Simulation summary

Crystal & Symmetry & System & Functional & Volume per atom [A^3/atom] & measured \\
\hline
trigonal Ni-Pd-In compound NiPd2In3 & P-3m1, no. 164 & - & r²SCAN & 16.7 & - \\
monoclinic ordered CaCu2Te1.5Se0.5 & Cm, no. 8 & - & HSE & 23.2 & - \\
monoclinic ordered Mg0.2Zn0.8Te0.4Se0.6 & Cm, no. 8 & - & rev-vdW-DF2 & 26.6 & - \\
tetragonal molybdenum tantalum oxide (MoTaO4) & P-42_1m, no. 113 & - & r²SCAN & 11.4 & - \\
rhombohedral Cu3NbSeTe3 & R3m, no. 160 & - & MS2 & 24.5 & - \\
B2 CoGa & Pm-3m, no. 221 & +1% biaxial strain in the (111) plane & N12-SX & 11.6 & unstrained CoGa (Pm-3m): volume 11.98 Å³/atom (diffraction) \\
trigonal In3Al3NP5 & P3m1, no. 156 & +0.5% uniaxial strain along [1-100] & r²SCAN+D4 & 21.2 & - \\
ZnCd3Te4 & P3m1 & - & TM & 32.7 & - \\
Cs4Au2SbAs & Amm2 & - & GGA-PBEsol & 37.7 & - \\
cubic Y-Cu-Ag compound YCu4Ag & F-43m, no. 216 & - & GGA-PBEsol & 14.5 & - \\
LuMo5 & P4/mmm & -0.5% uniaxial strain along [100] & r²SCAN & 16.9 & - \\
Cu2SnS2Se & Cmc21 & - & PET-OMat-S (machine-learned potential) & 21.6 & - \\